Calculated properties

According to DFT (r2SCAN), a (101) slab of LaRu2Si2 (No. 139) (terminated by a half-occupied layer of La over Ru) has a direction-averaged surface stress (tensile positive) of 1.7 N/m. According to DFT (r2SCAN), diffusion of aluminum-site titanium via aluminum vacancies in aluminum arsenide (q=-2) has a 3D migration barrier of 1.69 eV and a highest TS energy among impurity hops of 0.77 eV. According to DFT (r2SCAN), the (01-12) surface of La2MnIr3 (R-3m) (ending in MnIr over La) has an electron work function of 3.73 eV. According to r2SCAN+rVV10, the (001) surface of InTeSe3 (P21/m) (ending in Se over Te) has an out-of-plane displacement of outer selenium atoms (positive away from the slab centre) of -0.04 Å. According to DFT (r2SCAN), a (10-11) slab of scandium monotelluride (No. 194) (terminated by Te over Sc and Te) has an electron work function of 3.49 eV. At the r2SCAN+rVV10 level, a (101) slab of BiCa2 (No. 139) (terminated by Ca over Ca and Bi, from the bulk band edges) shows a conduction band minimum below the vacuum level of 2.74 eV. At the PBE0 level, the magnesium-fluorine pair (Mg_Hf–F_O) in monoclinic hafnia (remark: the host may rearrange around F_O–Mg_Hf(+1)) shows a (+/-) CTL above the VBM of 1.45 eV. At the r2SCAN with HSE06 band edges level, a nitrogen-on-indium antisite defect in ordered In0.125Ga0.875N (No. 8) shows a number of singly occupied orbitals in the +2 charge state of 0.00, a number of singly occupied orbitals in the +1 charge state of 1 and a number of singly occupied orbitals in the 0 charge state of 0.00. At the r2SCAN with HSE06 band edges level, a substitutional nickel impurity at the titanium site in CaO5Ti2 (No. 55) (4h site at (0.12, 0.64, 0.5), under the most favorable growth conditions for the defect) (remark: further charges may be stable) shows a formation energy for EF in the middle of the band gap of 1.13 eV. According to hybrid DFT (HSE06), a (01-12) slab of magnesium sulfide (No. 160) (terminated by a half-occupied layer of Mg over S, Mg, S and Mg, from the bulk band edges) has an ionization energy of 7.72 eV. At the r2SCAN with HSE06 band edges level, a substitutional antimony impurity at the tantalum site in B-tantala (No. 15) (remark: Its formation energy is below zero at every Fermi level, so either the crystal takes up this defect in bulk, or a competing phase that would limit it isn't listed) shows a (+/0) CTL above the VBM of 0.82 eV, a (+/0) CTL below the CBM of 3.87 eV, a (0/2-) CTL above the VBM of 3.81 eV and a (0/2-) CTL below the CBM of 0.88 eV. At the DFT (r2SCAN) level, a disordered solid solution of SrMo0.75W0.25O4 (No. 88) shows a ΔH_mix of 0.0 meV per atom, an interaction parameter of mixing Ω_mix of 0.002 eV per shared site, a crystal density of 5.10 g/cm³ and an excess volume relative to Vegard's law of 0.0 %. According to DFT (r2SCAN), a (001) slab of CrB-type CoY (terminated by CoY over CoY) has an out-of-plane displacement of outer yttrium atoms (positive away from the slab centre) of -0.04 Å and an out-of-plane displacement of outer cobalt atoms (positive away from the slab centre) of -0.18 Å. According to r2SCAN+rVV10, indium monotelluride (No. 225) has a bandgap calculated with spin–orbit coupling (SOC) of 0.00 eV. Experimentally, InTe (I4/mcm) has a band gap of 0.22 eV (polycrystal, optical absorption). According to r2SCAN+rVV10 with HSE06 band edges, a hydrogen vacancy in prilocaine (No. 2) (atomic position 2i: 0.09, 0.23, 0.51) has a ZPL for capture of a valence-band hole (initial charge state -1) of 3.91 eV, a dFC (hole capture, initial charge state -1) of 0.57 eV, an avg. phonon energy (h⁺ capture at q = -1) of 117 meV, a classical activation energy for non-radiative capture of a hole by the defect with charge -1 of 4.85 eV, a luminescence peak if a centre of charge -1 captures a hole radiatively of 3.33 eV and a spectral width of the emission at T = 300 K (h⁺ capture, initial q = -1) of 0.61 eV. At the DFT (r2SCAN) level, a (10-10) slab of CuHoSi (No. 194) (terminated by a half-occupied layer of Ho over CuSi) shows a direction-averaged surface stress (tensile positive) of -0.2 N/m.